* LiMg2Ag (Fm-3m): r2SCAN ρ$_{ph}$(300 K) along the best-conducting direction (r2SCAN) 4.75 μΩ cm, resistivity anisotropy ρ$_{max}$/ρ$_{min}$ (r2SCAN) 1.00, Ziman resistivity ρ$_e$-ph at T = 77 K (r²SCAN) 0.65 μΩ cm, phonon-limited TCR at 300 K 0.380 % per K, r2SCAN Drude scattering time τ at 300 K 17.4 fs, intraband plasma energy at the r2SCAN level 7.68 eV
* tetragonal PtSc$_6$N$_4$ (I4/mmm): r2SCAN ρ$_{ph}$(300 K) along the best-conducting direction (r2SCAN) 18.95 μΩ cm, resistivity anisotropy ρ$_{max}$/ρ$_{min}$ (r2SCAN) 12.10, Ziman resistivity ρ$_e$-ph at T = 77 K (r²SCAN) 4.29 μΩ cm, temperature coefficient of the phonon-limited resistivity at 300 K in r2SCAN 0.393 % per K, Drude transport lifetime τ$_{tr}$ at T = 300 K 12.5 fs, intraband plasma energy at the r2SCAN level 3.79 eV
* LiC8 (P6/mmm): r2SCAN ρ$_{ph}$(300 K) along the best-conducting direction (r2SCAN) 2.64 μΩ cm, resistivity anisotropy ρ$_{max}$/ρ$_{min}$ (r2SCAN) 7.75, Ziman resistivity ρ$_e$-ph at T = 77 K (r²SCAN) 0.27 μΩ cm, temperature coefficient of the phonon-limited resistivity at 300 K in r2SCAN 0.645 % per K, r2SCAN Drude scattering time τ at 300 K 46.5 fs, intraband plasma energy at the r2SCAN level 5.32 eV
* rhombohedral ZnIn$_6$SbO$_{12}$ (R-3): r2SCAN ρ$_{ph}$(300 K) along the best-conducting direction (r2SCAN) 30.00 μΩ cm, resistivity anisotropy ρ$_{max}$/ρ$_{min}$ (r2SCAN) 1.06, resistivity due to phonon scattering at 77 K, calculated with Ziman's formula 1.34 μΩ cm, temperature coefficient of the phonon-limited resistivity at 300 K in r2SCAN 0.498 % per K, r2SCAN Drude scattering time τ at 300 K 22.0 fs, intraband plasma energy at the r2SCAN level 2.67 eV
* cubic praseodymium dihydride (PrH$_2$) (Fm-3m): r2SCAN ρ$_{ph}$(300 K) along the best-conducting direction (r2SCAN) 21.99 μΩ cm
* tetragonal MoTc$_2$Si (P4/mmm): r2SCAN ρ$_{ph}$(300 K) along the best-conducting direction (r2SCAN) 20.18 μΩ cm, resistivity anisotropy ρ$_{max}$/ρ$_{min}$ (r2SCAN) 2.68, Ziman resistivity ρ$_e$-ph at T = 77 K (r²SCAN) 3.65 μΩ cm, temperature coefficient of the phonon-limited resistivity at 300 K in r2SCAN 0.368 % per K, r2SCAN Drude scattering time τ at 300 K 6.0 fs, intraband plasma energy at the r2SCAN level 5.63 eV
* orthorhombic Sc$_2$Cu$_3$Al$_5$ (Cmc2$_1$): r2SCAN ρ$_{ph}$(300 K) along the best-conducting direction (r2SCAN) 15.99 μΩ cm, resistivity anisotropy ρ$_{max}$/ρ$_{min}$ (r2SCAN) 5.49, Ziman resistivity ρ$_e$-ph at T = 77 K (r²SCAN) 3.66 μΩ cm, temperature coefficient of the phonon-limited resistivity at 300 K in r2SCAN 0.381 % per K, r2SCAN Drude scattering time τ at 300 K 13.5 fs, intraband plasma energy at the r2SCAN level 3.54 eV
* trigonal Li$_2$Ni$_6$RhH$_9$ (P-31m): r2SCAN ρ$_{ph}$(300 K) along the best-conducting direction (r2SCAN) 15.31 μΩ cm, resistivity anisotropy ρ$_{max}$/ρ$_{min}$ (r2SCAN) 1.74, Ziman resistivity ρ$_e$-ph at T = 77 K (r²SCAN) 1.60 μΩ cm, phonon-limited TCR at 300 K 0.545 % per K, r2SCAN Drude scattering time τ at 300 K 18.9 fs, intraband plasma energy at the r2SCAN level 3.81 eV
* trigonal Mo$_2$Tc (P-3m1): r2SCAN ρ$_{ph}$(300 K) along the best-conducting direction (r2SCAN) 25.45 μΩ cm, resistivity anisotropy ρ$_{max}$/ρ$_{min}$ (r2SCAN) 1.18, Ziman resistivity ρ$_e$-ph at T = 77 K (r²SCAN) 4.54 μΩ cm, temperature coefficient of the phonon-limited resistivity at 300 K in r2SCAN 0.359 % per K, r2SCAN Drude scattering time τ at 300 K 2.9 fs, intraband plasma energy at the r2SCAN level 7.72 eV
* rhombohedral Zr$_8$Re (R-3): r2SCAN ρ$_{ph}$(300 K) along the best-conducting direction (r2SCAN) 133.00 μΩ cm, resistivity anisotropy ρ$_{max}$/ρ$_{min}$ (r2SCAN) 1.08, Ziman resistivity ρ$_e$-ph at T = 77 K (r²SCAN) 28.74 μΩ cm, temperature coefficient of the phonon-limited resistivity at 300 K in r2SCAN 0.346 % per K, r2SCAN Drude scattering time τ at 300 K 3.4 fs, intraband plasma energy at the r2SCAN level 3.21 eV
* trigonal ScZr$_4$B$_4$C$_3$ (P-3m1): r2SCAN ρ$_{ph}$(300 K) along the best-conducting direction (r2SCAN) 13.01 μΩ cm, resistivity anisotropy ρ$_{max}$/ρ$_{min}$ (r2SCAN) 1.63, Ziman resistivity ρ$_e$-ph at T = 77 K (r²SCAN) 0.62 μΩ cm, temperature coefficient of the phonon-limited resistivity at 300 K in r2SCAN 0.527 % per K, r2SCAN Drude scattering time τ at 300 K 29.4 fs, intraband plasma energy at the r2SCAN level 3.34 eV
* rhombohedral In$_7$GeO$_{12}$ (R-3): r2SCAN ρ$_{ph}$(300 K) along the best-conducting direction (r2SCAN) 11.16 μΩ cm, resistivity anisotropy ρ$_{max}$/ρ$_{min}$ (r2SCAN) 1.07, resistivity due to phonon scattering at 77 K, calculated with Ziman's formula 0.42 μΩ cm, temperature coefficient of the phonon-limited resistivity at 300 K in r2SCAN 0.541 % per K, r2SCAN Drude scattering time τ at 300 K 47.7 fs, intraband plasma energy at the r2SCAN level 2.97 eV
* CsK7Br2 (R-3m): r2SCAN ρ$_{ph}$(300 K) along the best-conducting direction (r2SCAN) 6.85 μΩ cm, resistivity anisotropy ρ$_{max}$/ρ$_{min}$ (r2SCAN) 130.22, Ziman resistivity ρ$_e$-ph at T = 77 K (r²SCAN) 2.41 μΩ cm, temperature coefficient of the phonon-limited resistivity at 300 K in r2SCAN 0.338 % per K, r2SCAN Drude scattering time τ at 300 K 55.1 fs, intraband plasma energy at the r2SCAN level 2.94 eV
* hexagonal titanium silicon carbide (Ti$_3$SiC$_2$) (P6$_3$/mmc): r2SCAN ρ$_{ph}$(300 K) along the best-conducting direction (r2SCAN) 17.20 μΩ cm, resistivity anisotropy ρ$_{max}$/ρ$_{min}$ (r2SCAN) 1.34, Ziman resistivity ρ$_e$-ph at T = 77 K (r²SCAN) 1.69 μΩ cm, temperature coefficient of the phonon-limited resistivity at 300 K in r2SCAN 0.440 % per K, r2SCAN Drude scattering time τ at 300 K 14.2 fs, intraband plasma energy at the r2SCAN level 4.28 eV
* hexagonal Ta$_2$V$_3$Si (P6$_3$/mmc): r2SCAN ρ$_{ph}$(300 K) along the best-conducting direction (r2SCAN) 50.60 μΩ cm, resistivity anisotropy ρ$_{max}$/ρ$_{min}$ (r2SCAN) 1.80, Ziman resistivity ρ$_e$-ph at T = 77 K (r²SCAN) 9.69 μΩ cm, temperature coefficient of the phonon-limited resistivity at 300 K in r2SCAN 0.375 % per K, r2SCAN Drude scattering time τ at 300 K 5.8 fs, intraband plasma energy at the r2SCAN level 3.44 eV
* trigonal ScBe$_2$C$_2$ (P-3m1): r2SCAN ρ$_{ph}$(300 K) along the best-conducting direction (r2SCAN) 10.73 μΩ cm, resistivity anisotropy ρ$_{max}$/ρ$_{min}$ (r2SCAN) 1.18, Ziman resistivity ρ$_e$-ph at T = 77 K (r²SCAN) 0.25 μΩ cm, phonon-limited TCR at 300 K 0.586 % per K, r2SCAN Drude scattering time τ at 300 K 13.6 fs, intraband plasma energy at the r2SCAN level 5.64 eV
* Ca2N (R-3m): r2SCAN ρ$_{ph}$(300 K) along the best-conducting direction (r2SCAN) 6.71 μΩ cm, resistivity anisotropy ρ$_{max}$/ρ$_{min}$ (r2SCAN) 21.31, Ziman resistivity ρ$_e$-ph at T = 77 K (r²SCAN) 0.88 μΩ cm, temperature coefficient of the phonon-limited resistivity at 300 K in r2SCAN 0.410 % per K, r2SCAN Drude scattering time τ at 300 K 62.6 fs, intraband plasma energy at the r2SCAN level 2.82 eV [measured: plasma energy 2.78 eV (Drude-Lorentz fit to reflectivity)]
* hexagonal PrNiZnAl$_3$ (P-6m2): r2SCAN ρ$_{ph}$(300 K) along the best-conducting direction (r2SCAN) 27.33 μΩ cm, resistivity anisotropy ρ$_{max}$/ρ$_{min}$ (r2SCAN) 1.11, Ziman resistivity ρ$_e$-ph at T = 77 K (r²SCAN) 5.35 μΩ cm, temperature coefficient of the phonon-limited resistivity at 300 K in r2SCAN 0.358 % per K, Drude transport lifetime τ$_{tr}$ at T = 300 K 11.8 fs, intraband plasma energy at the r2SCAN level 3.76 eV
* tetragonal Hf$_4$CN$_3$ (I4/mmm): r2SCAN ρ$_{ph}$(300 K) along the best-conducting direction (r2SCAN) 11.49 μΩ cm, resistivity anisotropy ρ$_{max}$/ρ$_{min}$ (r2SCAN) 2.08, Ziman resistivity ρ$_e$-ph at T = 77 K (r²SCAN) 1.61 μΩ cm, temperature coefficient of the phonon-limited resistivity at 300 K in r2SCAN 0.432 % per K, r2SCAN Drude scattering time τ at 300 K 7.0 fs, intraband plasma energy at the r2SCAN level 7.08 eV
* CrB-type vanadium monoboride: r2SCAN ρ$_{ph}$(300 K) along the best-conducting direction (r2SCAN) 8.84 μΩ cm, resistivity anisotropy ρ$_{max}$/ρ$_{min}$ (r2SCAN) 1.52, Ziman resistivity ρ$_e$-ph at T = 77 K (r²SCAN) 0.36 μΩ cm, phonon-limited TCR at 300 K 0.494 % per K, r2SCAN Drude scattering time τ at 300 K 28.2 fs, intraband plasma energy at the r2SCAN level 4.15 eV
* Sc2NS (P63/mmc): r2SCAN ρ$_{ph}$(300 K) along the best-conducting direction (r2SCAN) 18.98 μΩ cm, resistivity anisotropy ρ$_{max}$/ρ$_{min}$ (r2SCAN) 8.44, Ziman resistivity ρ$_e$-ph at T = 77 K (r²SCAN) 1.35 μΩ cm, temperature coefficient of the phonon-limited resistivity at 300 K in r2SCAN 0.450 % per K, r2SCAN Drude scattering time τ at 300 K 12.3 fs, intraband plasma energy at the r2SCAN level 3.85 eV
* tetragonal Sc$_3$Hf$_3$Os$_4$Ir$_2$ (P4/mmm): r2SCAN ρ$_{ph}$(300 K) along the best-conducting direction (r2SCAN) 2.86 μΩ cm
* Mg2Ni9Ge7 (P-3m1): r2SCAN ρ$_{ph}$(300 K) along the best-conducting direction (r2SCAN) 11.89 μΩ cm, resistivity anisotropy ρ$_{max}$/ρ$_{min}$ (r2SCAN) 4.41, Ziman resistivity ρ$_e$-ph at T = 77 K (r²SCAN) 4.27 μΩ cm, temperature coefficient of the phonon-limited resistivity at 300 K in r2SCAN 0.357 % per K, r2SCAN Drude scattering time τ at 300 K 10.9 fs, intraband plasma energy at the r2SCAN level 4.27 eV
* trigonal Ta$_4$Be$_2$C$_5$ (P-3m1): r2SCAN ρ$_{ph}$(300 K) along the best-conducting direction (r2SCAN) 24.84 μΩ cm, resistivity anisotropy ρ$_{max}$/ρ$_{min}$ (r2SCAN) 3.43, Ziman resistivity ρ$_e$-ph at T = 77 K (r²SCAN) 4.78 μΩ cm, temperature coefficient of the phonon-limited resistivity at 300 K in r2SCAN 0.403 % per K, r2SCAN Drude scattering time τ at 300 K 5.8 fs, intraband plasma energy at the r2SCAN level 5.10 eV
* tetragonal lutetium tetraboride (LuB$_4$) (P4/mbm): r2SCAN ρ$_{ph}$(300 K) along the best-conducting direction (r2SCAN) 13.55 μΩ cm, resistivity anisotropy ρ$_{max}$/ρ$_{min}$ (r2SCAN) 2.04, Ziman resistivity ρ$_e$-ph at T = 77 K (r²SCAN) 2.62 μΩ cm, temperature coefficient of the phonon-limited resistivity at 300 K in r2SCAN 0.448 % per K, r2SCAN Drude scattering time τ at 300 K 18.7 fs, intraband plasma energy at the r2SCAN level 3.57 eV
* YCuZn4 (P-6m2): r2SCAN ρ$_{ph}$(300 K) along the best-conducting direction (r2SCAN) 12.51 μΩ cm, resistivity anisotropy ρ$_{max}$/ρ$_{min}$ (r2SCAN) 1.47, Ziman resistivity ρ$_e$-ph at T = 77 K (r²SCAN) 2.87 μΩ cm, temperature coefficient of the phonon-limited resistivity at 300 K in r2SCAN 0.353 % per K, r2SCAN Drude scattering time τ at 300 K 10.6 fs, intraband plasma energy at the r2SCAN level 5.38 eV
* tetragonal Hf$_4$Si$_3$AsTe$_4$ (P-42m): r2SCAN ρ$_{ph}$(300 K) along the best-conducting direction (r2SCAN) 12.12 μΩ cm, resistivity anisotropy ρ$_{max}$/ρ$_{min}$ (r2SCAN) 22.93, Ziman resistivity ρ$_e$-ph at T = 77 K (r²SCAN) 2.24 μΩ cm, temperature coefficient of the phonon-limited resistivity at 300 K in r2SCAN 0.387 % per K, r2SCAN Drude scattering time τ at 300 K 24.5 fs, intraband plasma energy at the r2SCAN level 3.35 eV
* hexagonal Sc$_2$AsTe (P6$_3$/mmc): r2SCAN ρ$_{ph}$(300 K) along the best-conducting direction (r2SCAN) 18.36 μΩ cm, resistivity anisotropy ρ$_{max}$/ρ$_{min}$ (r2SCAN) 9.28, Ziman resistivity ρ$_e$-ph at T = 77 K (r²SCAN) 3.25 μΩ cm, temperature coefficient of the phonon-limited resistivity at 300 K in r2SCAN 0.375 % per K, r2SCAN Drude scattering time τ at 300 K 17.5 fs, intraband plasma energy at the r2SCAN level 3.27 eV
* ZrBeSi (P63/mmc): r2SCAN ρ$_{ph}$(300 K) along the best-conducting direction (r2SCAN) 14.10 μΩ cm, resistivity anisotropy ρ$_{max}$/ρ$_{min}$ (r2SCAN) 1.06, Ziman resistivity ρ$_e$-ph at T = 77 K (r²SCAN) 1.23 μΩ cm, temperature coefficient of the phonon-limited resistivity at 300 K in r2SCAN 0.437 % per K, r2SCAN Drude scattering time τ at 300 K 48.9 fs, intraband plasma energy at the r2SCAN level 2.61 eV
* monoclinic Sc$_5$O$_6$ (C2/m): r2SCAN ρ$_{ph}$(300 K) along the best-conducting direction (r2SCAN) 27.03 μΩ cm
* rhombohedral ScWC$_2$ (R-3m): r2SCAN ρ$_{ph}$(300 K) along the best-conducting direction (r2SCAN) 67.83 μΩ cm, resistivity anisotropy ρ$_{max}$/ρ$_{min}$ (r2SCAN) 1.07, Ziman resistivity ρ$_e$-ph at T = 77 K (r²SCAN) 13.41 μΩ cm, temperature coefficient of the phonon-limited resistivity at 300 K in r2SCAN 0.383 % per K, r2SCAN Drude scattering time τ at 300 K 2.5 fs, intraband plasma energy at the r2SCAN level 5.22 eV
* trigonal Ti$_5$B$_4$C$_3$ (P-3m1): r2SCAN ρ$_{ph}$(300 K) along the best-conducting direction (r2SCAN) 7.73 μΩ cm, resistivity anisotropy ρ$_{max}$/ρ$_{min}$ (r2SCAN) 1.08, Ziman resistivity ρ$_e$-ph at T = 77 K (r²SCAN) 0.22 μΩ cm, temperature coefficient of the phonon-limited resistivity at 300 K in r2SCAN 0.560 % per K, r2SCAN Drude scattering time τ at 300 K 44.0 fs, intraband plasma energy at the r2SCAN level 3.70 eV